| formula | space group | system | method | remark | computed smallest direct gap [eV] | observed |
|---|---|---|---|---|---|---|
| rutile HfO2 | - | - | DFT (PBE) | - | 3.982 | HfO2 (phase not stated): smallest direct gap 5.9 eV |
| Ca5As3H | P6_3/mcm, hexagonal | biaxial ε∥ = +1%, (0001) plane | DFT (PBE) | - | 0.494 | - |
| ordered W0.75Mo0.25O3 | Cmmm, orthorhombic | - | DFT (PBEsol) | - | 0.298 | - |
| Cs2Zn3N2S | P6/mmm | - | mBJ | - | 1.804 | - |
| Ge11Si3 | Cm, monoclinic | - | DFT (LDA) | - | 0.515 | - |
| NbTaLi2S6 | R3, rhombohedral | biaxial ε∥ = -1%, (0001) plane | RPBE | - | 0.958 | - |
| PtSnS4 | P2/m, monoclinic | biaxial ε∥ = -2.25%, (001) plane | HSE06@PBE | - | 1.523 | - |
| Cu2GeSe3 | Cc, monoclinic | - | DFT (r2SCAN) | doubtful: the gap is so narrow that the bands may be crossed or inverted | 0.113 | band gap 0.81 eV (300 K, optical absorption edge) |
| PbCdO2 | - | nanosheet | hybrid DFT (HSE06) | - | 3.815 | - |
| AlYO3 | Imma, orthorhombic | - | DFT (PBEsol) | - | 4.367 | - |
| cubic TiSrO3 | Pm-3m, cubic | -2% uniaxial deformation along [110] | hybrid DFT (HSE06) | - | 3.609 | unstrained TiSrO3 (perovskite, Pm-3m): smallest direct gap 3.75 eV (ellipsometry) |
| Ga4In4SSe7 | P3m1, trigonal | biaxial ε∥ = +1.5%, (0001) plane | HSE06@PBE | - | 0.893 | - |
| alpha-GaPO4 | P3_121, trigonal | biaxial ε∥ = -2.4%, (0001) plane | DFT (LDA) | - | 4.399 | unstrained GaPO4 (P3121): band gap 7.1 eV |
| ordered MoS0.5Se1.5 | P-6m2, hexagonal | - | PBE+D3(BJ) | - | 0.673 | - |
| ordered Hf0.25Ti0.75O2 | Immm, orthorhombic | +0.75% uniaxial deformation along [010] | DFT (PBEsol) | - | 2.040 | - |
| Al2GaB2As5 | Imm2, orthorhombic | -3% uniaxial deformation along [100] | hybrid DFT (HSE06) | - | 1.035 | - |
| TlNaF4 | R-3m, rhombohedral | - | DFT (LDA) | - | 3.249 | - |
| CdS | P63/mmc | at 3 GPa | PBE0 | - | 2.189 | CdS (wurtzite, P63mc) at ambient pressure: band gap 2.5 eV |
| AlGaIn2As4 | Cm, monoclinic | - | WC | - | 0.216 | - |
| wurtzite AlAs | - | - | HSE06@PBE | - | 2.487 | AlAs (F-43m): smallest direct gap 3.02 eV (300 K) |
| Mg4NaRb3F12 | Im-3m, cubic | - | HSE06@PBE | - | 8.858 | - |
| AlGa2As3 | P3m1, trigonal | biaxial ε∥ = -2.25%, (0001) plane | GW (G0W0 from PBE) | - | 1.811 | - |
| ordered In0.25Ga0.75Te | P3m1, trigonal | - | DFT (LDA) | doubtful: the gap is so narrow that the bands may be crossed or inverted | 0.101 | - |
| Ga3NP2 | P3m1, trigonal | - | PBE0 | doubtful: the run may have ended in a false, metastable or unconverged electronic or spin state | 0.606 | - |